KHCl$_2$ [R$\bar{3}$m] by r²SCAN+rVV10 => formation energy -1.43 eV/atom
Ir$_2$FeCr [Pmmm] by r2SCAN (remark: doubtful: it relaxed to a cell whose proportions differ from the given one's by over 8%) => formation energy -0.09 eV/atom
Al$_2$CuPt$_3$ [P3m1] by MACE-MPA-0 (machine-learned potential) => formation energy -0.53 eV/atom
C$_{10}$H$_{10}$Cl$_4$N$_2$Pt [C2/m] by optB88-vdW (remark: doubtful: it includes the strain energy of another functional's geometry) => formation energy -0.23 eV/atom
SrYMg4Pt2 [Amm2] by LDA (remark: doubtful: it includes the strain energy of another functional's geometry) => formation energy -0.63 eV/atom
MnFe3B4 [C2/m] by r2SCAN => formation energy -0.33 eV/atom
Hf3NbC2Si2 [P3m1] by optB86b-vdW (remark: doubtful: it includes the strain energy of another functional's geometry) => formation energy -0.79 eV/atom
Ag6Pd [R-3] by HSE06 => formation energy -0.06 eV/atom
AgSbSe2 [R-3m] by PET-OMat-S (machine-learned potential) => formation energy -0.18 eV/atom; vs experimental value: AgSbSe2 (Fm-3m): formation enthalpy = -91 kJ/mol (298 K, EMF)
Cu2PbS3 [Cc] by PET-OMAD-S (machine-learned potential) => formation energy -0.26 eV/atom
Cu$_5$Ag$_2$ [C2/c] by PBEsol => formation energy 0.09 eV/atom
Mo3Zn [Pm-3n] by r²SCAN+rVV10 => formation energy 0.03 eV/atom
scandium antimonide (ScSb) [P4/mmm] by r2SCAN => formation energy -0.68 eV/atom; vs experimental value: ScSb (Fm-3m): formation enthalpy = -224 kJ/mol (298 K, direct synthesis calorimetry)
CoMo$_2$B$_2$ [Immm] by PET-OMat-S (machine-learned potential) => formation energy -0.50 eV/atom
Mn2CrTiS6 [R3] by SevenNet-0 (machine-learned potential) (remark: not the ground state) => formation energy -0.80 eV/atom
AlAg$_3$Co$_4$ [Cm], ferromagnetically ordered by r²SCAN-L (remark: doubtful: it includes the strain energy of another functional's geometry) => formation energy 0.11 eV/atom